Calculated properties

We ran DFT (PBE) on Li8TiGeO8 (Amm2) (on the lattice of Li8SiGeO8) and found that its average electron effective mass is 1.14 mₑ. When GaCu₂Zn intermetallic (P4/mmm, No. 123) is calculated with DFT (PBE), the computed E_gap is 0.00 eV. When Al₂Ga₂SbAs₃ (Amm2, No. 38) is calculated with r2SCAN+D3(BJ), the direction-averaged hole mass mh (harmonic mean) is 0.181 mₑ. When the gallium aluminum indium nitride Ga₃Al₂InN₆ (P31m, No. 157) is calculated with rev-vdW-DF2, the formation energy from the elements is -0.84 eV atom⁻¹. When Mg2Zn2SSe3 (P3m1) (+1% biaxial strain in the (0001) plane, other dimensions held) is calculated with DFT (PBEsol), the mean NN distance is 2.452 Å, the minimum first-shell coordination distance d_min of Zn is 2.333 Å and the longest Zn–neighbour distance in the first coordination sphere is 2.484 Å. When ZrTi9Ge6 (Amm2) (+0.8% biaxial strain in the (010) plane) is calculated with DFT (PBE), the computed E_gap is 0.00 eV. When the cadmium zinc selenide Cd₃ZnSe₄ (Pc, No. 7) is calculated with PET-OMAD-S+D3(BJ) (machine-learned potential), the polycrystalline transverse sound velocity is 1.666 km/s and the Debye temperature from elastic wave velocities is 189.5 K. When the iron cobalt nickel boride Fe₂CoNiB₄ (Pm, No. 6) is calculated with DFT (PBEsol), the net magnetization is 0.14 μB per atom. We ran MACE-MPA-0 (machine-learned potential) on the lithium iron niobium oxide Li₂Fe₃NbO₈ (R3̄m, No. 166) (remark: not the ground state) and found that its wavenumber of the lowest-lying optical phonon at the Brillouin zone centre (negative if imaginary) is 52.67 1/cm. When Ga₃As₂Sb (Cm, No. 8) is calculated with PET-OMAD-S (machine-learned potential), the formation energy from the elements is -0.23 eV atom⁻¹. When fluorite-type nickel disilicide (+3% uniaxial strain along [001]) is calculated with DFT (LDA), the wavenumber of the lowest-lying optical phonon at the Brillouin zone centre (negative if imaginary) is 304.9 1/cm. We ran B3LYP on the tungsten molybdenum selenide WMoSe₄ (P6̄m2, No. 187) (at 4.5 GPa) and found that its computed E_gap is 1.61 eV. Experiment gives Mo0.5W0.5Se2 (monolayer, P63/mmc) an optical gap of 1.57 eV (monolayer, 300 K, photoluminescence). We ran MACE-MPA-0 (machine-learned potential) on the indium gallium aluminum nitride InGaAl₃N₅ (R3m, No. 160) and found that its mean atomic volume is 11.8 A^3/atom. When zinc-blende SiGe (F-43m) is calculated with DFT (PBE), the mean atomic volume is 22.1 A^3/atom. When the magnesium zinc cadmium oxide Mg₄ZnCdO₆ (Pm, No. 6) (-1% biaxial strain in the (001) plane) is calculated with DFT (PBE) (remark: doubtful), the direction-averaged hole mass mh (harmonic mean) is 1.528 mₑ. We ran vdW-DF-cx on AlAgSeS (I2₁2₁2₁, No. 24) and found that its formation energy from the elements is -0.71 eV atom⁻¹.